DFT results

MACE-MPA-0 (machine-learned potential) predicts that AgCuAs2S2 (Pmn21) has a volume per atom of 22.1 Å³ per atom. PBE predicts that Li2 O3 Sn1 (C2/c, monoclinic) has a D_calc of 4.936 g/cm³, an average nearest-neighbor distance of 2.080 Å, an a of 5.443 Å, a cell parameter along the b axis of 8.997 Å, a unit-cell parameter c of 5.387 Å and a ∠(a, c) of the conventional cell of 112.9 degrees. Experimentally, Li2 O3 Sn1 (β, C2/c) has a density of 4.98 g/cm³ (single crystal, X-ray density, X-ray diffraction). PBEsol gives ScInAlN3 (P3m1) (+2% biaxial strain in the (0001) plane) a volume per atom of 11.0 Å³ per atom. r²SCAN gives Al1 Ga1 Mg1 O4 (R3m, rhombohedral) (remark: doubtful: it includes the strain energy of another functional's geometry) a formation enthalpy of -2.66 eV per atom. PW91 predicts that BaPtSi3 (I4mm) (-1% uniaxial strain along [001]) has a near-Fermi-level density of states (DOS, window half-width ≈ 0.2 eV) of 0.343 states/eV per atom. MACE-MPA-0+D3(BJ) (machine-learned potential) gives Al1 O6 Sc2 Y1 (P6̄m2, hexagonal) a volume per atom of 12.4 Å³ per atom. PBEsol predicts that N3 Ti2 Zr1 (P3̄m1, trigonal) has an a of 3.063 Å, a unit-cell parameter c of 7.491 Å, a D_calc of 6.248 g/cm³, an average nearest-neighbor distance of 2.146 Å, a d_min(N–first shell) of 2.126 Å and a largest N–ligand distance in the first coordination shell of 2.241 Å. PBEsol gives tetragonal PbTiO₃ (P4mm, tetragonal) a volume per atom of 12.6 Å³ per atom. Experiment gives it a volume of 12.67 Å³/atom (158 K, diffraction). HSE06 gives an atomically thin sheet of Mo1 O3 (-0.75% equibiaxial in-plane strain) an E_vac − E_VBM of 9.50 eV. PBE predicts that YNi4Si2 (P42/mnm) has a largest atomic spin magnetic moment of 0.000 Bohr magnetons. SevenNet-l3i5 (machine-learned potential) gives Hg2 Se1 Te1 (P3m1, trigonal) a B0 of 37 GPa. rev-vdW-DF2 predicts that Ge4 S1 Se3 (P2₁, monoclinic) (-2.4% uniaxial strain parallel to [010]) has an a of 7.752 Å, a cell parameter along the b axis of 4.264 Å, a unit-cell parameter c of 11.60 Å, a D_calc of 5.142 g/cm³, an average nearest-neighbor distance of 2.540 Å and a d_min(Ge–first shell) of 2.451 Å. PBE predicts that cubic perovskite MgTiO₃ has a formation enthalpy of -2.52 eV per atom. In the lab, MgTiO3 (trigonal, R-3) shows a formation enthalpy of -1572.6 kJ/mol (298 K). PBE gives Al1 Ga1 P2 (P4̄m2, tetragonal) (-0.8% uniaxial strain parallel to [100]) a static dielectric constant κ of 11.6. MACE-MPA-0 (machine-learned potential) predicts that O5 Sn1 W1 (I4mm, tetragonal) has a volume per atom of 19.4 Å³ per atom. PBE predicts that B2 Mo3 P2 W3 (Amm2, orthorhombic) (ε_biax = -2% in the (001) plane) has a volume per atom of 12.7 Å³ per atom.